Simulation summary

PBE+D3(BJ) run on tungsten molybdenum selenide (W3MoSe8) (space group Pmm2) finished: calculated electronic band gap = 0.8 eV
PET-MAD-S 1.6 (machine-learned potential) run on tantalum niobium vanadium carbide (Ta5NbV2C8) (space group P2/m), +0.5% uniaxial deformation along [100] finished: strain energy = 0.278 meV atom⁻¹, uniaxial stress (tension positive) = 1.682 GPa
SevenNet-l3i5 (machine-learned potential) run on LaTiAsO6 (space group P312) finished: frequency of the lowest Γ-point optical mode (negative values denote imaginary frequencies) = 97.42 1/cm
PBE+D3(BJ) run on CdBeSSe (space group P3m1) (remark: without LO-TO splitting) finished: maximum zone-center phonon frequency (no LO-TO splitting) = 524 1/cm
MACE-MPA-0 (machine-learned potential) run on Mo-Mn-Zn-Al compound MoMnZnAl9 (space group P-6m2) finished: elastic constant C11 = 116.7 GPa, elastic constant C12 = 79.59 GPa, elastic constant C13 = 50.82 GPa, elastic constant C33 = 78.31 GPa, elastic constant C44 = 0.24 GPa
PET-OMat-S (machine-learned potential) run on SnZnSSe (space group P4/mmm) finished: frequency of the lowest Γ-point optical mode (negative values denote imaginary frequencies) = -104.8 1/cm
r2SCAN meta-GGA run on InGaPSb (space group Pmm2) (remark: doubtful: it includes the strain energy of another functional's geometry) finished: E_form = -0.2 eV per atom
MACE-MPA-0 (machine-learned potential) run on scandium indium nitride (Sc6InN7) (space group R-3m) finished: arithmetic mean of the Voigt and Reuss shear moduli = 136.4 GPa, E_Hill = 328.6 GPa, elastic constant C11 = 398.2 GPa, elastic constant C12 = 97.84 GPa, elastic constant C13 = 79.73 GPa, elastic constant C33 = 360.3 GPa
r2SCAN meta-GGA run on chromium niobium fluoride (CrNbF6) (space group I4/mmm), +1.5% isotropic strain within the (001) plane finished: magnetic moment = 0.4 μB/atom
DFT-LDA run on Ni-Al compound NiAl3 (space group R-3m), +0.75% isotropic strain within the (0001) plane (remark: doubtful) finished: average vF = 6.548 10⁵ m/s
DFT (PBE) run on Ho-Ni-In compound Ho2NiIn3 (space group P6_3/mmc) finished: a-axis length = 5.915 angstrom, c = 8.870 angstrom
MEAM (force field) run on Al (space group Fm-3m), at 3 GPa finished: cell volume per atom = 16 Å^3/atom; vs experiment: Al (Fm-3m) at ambient pressure: volume 16.60 Å³/atom (diffraction)
PBE+D3 run on β-Sn3N4 (space group P63/m) finished: electron band mass = 0.10 m_0
mBJ run on tin platinum sulfide (SnPtS4) (space group P-3m1), under biaxial strain of +2.25% in the (0001) plane, other dimensions fixed finished: calculated minimum direct band gap = 1.701 eV
MACE-MPA-0 (machine-learned potential) run on magnesium platinum oxide (Mg2Pt3O8) (space group R-3m), +2% isotropic strain within the (10-10) plane finished: strain energy = 6.151 meV atom⁻¹, direction-averaged in-plane stress σip (positive for tension) = 4.019 GPa
r2SCAN meta-GGA run on gallium aluminum oxide (Ga3AlO6) (space group R3) finished: calculated minimum direct band gap = 3.866 eV; vs experiment: Al0.5Ga1.5O3 (alloy, monoclinic beta, C2/m): band gap 5.15 eV (film, XPS energy loss onset)
DFT (PBE) run on SrCaAsBr (space group P4/mmm) (remark: doubtful) finished: arithmetic mean of the Voigt and Reuss shear moduli = 22.81 GPa, E_Hill = 56.46 GPa, Poisson's ratio (Voigt–Reuss–Hill average) = 0.237, vL (polycrystal) = 4.121 km s⁻¹, vt (polycrystal) = 2.418 km s⁻¹, Debye characteristic temperature from elastic data = 256.7 K
DFT (PBE) run on MgIrAs2 (space group R3m) finished: cell volume per atom = 24 Å^3/atom
TPSS run on beta-Sn (space group I41/amd), -3% biaxial strain in the (001) plane finished: near-Fermi-level density of states (DOS, window half-width ≈ 0.2 eV) = 0.441 states/eV per atom, average vF = 12.83 10⁵ m/s, strain energy = 20.58 meV atom⁻¹, direction-averaged in-plane stress σip (positive for tension) = -4.238 GPa
EAM (force field) run on PdNi2 (space group C2/c), -0.8% biaxial strain in the (010) plane finished: strain energy = 1.276 meV atom⁻¹, direction-averaged in-plane stress σip (positive for tension) = -2.087 GPa
DFT (PBEsol) run on Co-Cu-Al compound CoCuAl2 (space group Cmme), -1.5% isotropic strain within the (001) plane finished: cell volume per atom = 12 Å^3/atom
PET-OMat-S (machine-learned potential) run on B2 TiAl finished: ΔE relative to the CuPt-type structure = -55.94 meV atom⁻¹
revTPSS run on tungsten molybdenum nitride (W4Mo3N7) (space group P-6m2), P-6m2 ordered phase, 21% dissimilar pairs finished: near-Fermi-level density of states (DOS, window half-width ≈ 0.4 eV) = 0.550 states/eV per atom
WC run on antiperovskite Y3TlC finished: E_form = -0.6 eV per atom
PET-OMat-S (machine-learned potential) run on Ga2AlP2N (space group P3m1) finished: cell volume per atom = 18 Å^3/atom
rev-vdW-DF2 run on W2TaSnS8 (space group P-6m2) finished: theoretical density = 6.609 g cm⁻³, average distance from each atom to its closest neighbor = 2.476 angstrom, a-axis length = 3.311 angstrom, c = 24.45 angstrom, average distance from the Ta site to its 6 nearest neighbors = 2.474 angstrom
GW (G0W0 from PBE) run on strontium hafnium tin oxide (Sr2HfSnO6) (space group Fm-3m) finished: calculated electronic band gap = 5.3 eV
DFT (PBE) run on potassium silver sulfide (K5AgS3) (space group P-62m) (remark: doubtful) finished: directionally averaged hole effective mass (harmonic mean) = 4.516 m_0
revPBE run on H2CdGeO4 (space group Pm), +0.5% biaxial strain in the (001) plane finished: calculated electronic band gap = 1.3 eV
WC run on HfZrGe2O8 (space group I-4), +3% isotropic strain within the (001) plane finished: electron band mass = 0.82 m_0
SevenNet-l3i5 (machine-learned potential) run on Ta2S5 (space group C2/m) finished: cell volume per atom = 26 Å^3/atom
GW (G0W0 from PBE) run on wurtzite AlSb (space group P63mc) finished: calculated minimum direct band gap = 1.601 eV; vs experiment: AlSb (F-43m): smallest direct gap 2.3 eV